Calculated properties

rock-salt MgS (Fm-3m) was studied in MACE-MPA-0+D3(BJ) (machine-learned potential), where its volume per atom equals 17.0 Å³ per atom. Experimentally, it has a volume of 17.61 Å³/atom (diffraction). Within DFT-r2SCAN, TaTiAl6 (Cmmm) (remark: doubtful: it includes the strain energy of another functional's geometry) is found to have a heat of formation of -0.41 eV/atom.